According to r²SCAN, Hf2CoIn (P4/mmm, no. 123) (antiferromagnetic order between adjacent (110) planes) has a N(E) within ~0.4 eV of E_F of 0.770 states/eV per atom and a largest local magnetic moment (spin contribution) of 1.274 μ_B.

At the rVV10 level, TaPt3Se8 (C2/m, no. 12) (external pressure of 4 GPa) shows a N(E) within ~0.4 eV of E_F of 0.366 states/eV per atom.

At the v2-sregTM level, SnSi4C (P3m1, no. 156) (-3% biaxial strain in (0001), no Poisson relaxation) shows a N(E) within ~0.4 eV of E_F of 0.245 states/eV per atom.

According to HSE, Ti6VCrMn8 (I4/mmm) has a N(E) within ~0.4 eV of E_F of 0.673 states/eV per atom.

At the LDA level, ordered AuGaSe1.75Te0.25 (P3m1, no. 156) shows a N(E) within ~0.4 eV of E_F of 0.503 states/eV per atom.

According to N12, MnNi2 (C2/m, no. 12) (+2.25% uniaxial deformation along [010], cell otherwise fixed) has a N(E) within ~0.4 eV of E_F of 1.220 states/eV per atom and a largest local magnetic moment (spin contribution) of 3.006 μ_B.

According to GGA-PBEsol, Fe3Al4 (C2/m) has a N(E) within ~0.4 eV of E_F of 0.717 states/eV per atom and a largest local magnetic moment (spin contribution) of 1.463 μ_B.

At the AM05 level, ordered Ba0.5Sr1.5Cd2Bi2S (Amm2, no. 38) (external pressure of 3 GPa) (remark: doubtful) shows a N(E) within ~0.4 eV of E_F of 0.314 states/eV per atom.

At the optPBE-vdW level, Ni3Ti-type HfPd3 shows a N(E) within ~0.4 eV of E_F of 0.168 states/eV per atom.

According to vdW-DF-cx, MgMnCu2N (P4/mmm, no. 123) has a N(E) within ~0.4 eV of E_F of 0.390 states/eV per atom and a largest local magnetic moment (spin contribution) of 2.514 μ_B.

At the r²SCAN level, NiCu3Al8 (C222) (at 12 GPa) shows a N(E) within ~0.4 eV of E_F of 0.329 states/eV per atom.

At the rev-vdW-DF2 level, NbSn3S2Se6 (P2/m, no. 10) (uniaxial strain ε = -1% along [001]) shows a N(E) within ~0.4 eV of E_F of 0.296 states/eV per atom, a strain energy E_s of 0.760 meV atom⁻¹ and a stress along the uniaxial loading direction (positive for tension) of -0.917 GPa.

According to r²SCAN, TiAlPt10P2 (I4/mmm) has a N(E) within ~0.4 eV of E_F of 0.413 states/eV per atom.

According to GGA-PBEsol, CdCu7O8 (P3m1, no. 156) (under biaxial strain of -1.5% in the (0001) plane) has a N(E) within ~0.4 eV of E_F of 0.993 states/eV per atom, a strain energy E_s of 2.301 meV atom⁻¹ and an average in-plane normal stress (+ tensile, − compressive) of -2.106 GPa.

Measurements on Mn2AlB2 (Cmmm) find an ordered moment of 0.71 μB (for Mn, at 1.6 K, by neutron diffraction). At the r²SCAN level, Mn2AlB2 MAB phase (two-up, one-down spin sequence) shows a N(E) within ~0.4 eV of E_F of 0.450 states/eV per atom, a spin polarization P close to the Fermi level of 4.40 % and a largest local magnetic moment (spin contribution) of 2.213 μ_B.

At the r²SCAN level, Zr2CrHf2Mn (Cmcm, no. 63) shows a N(E) within ~0.4 eV of E_F of 1.090 states/eV per atom.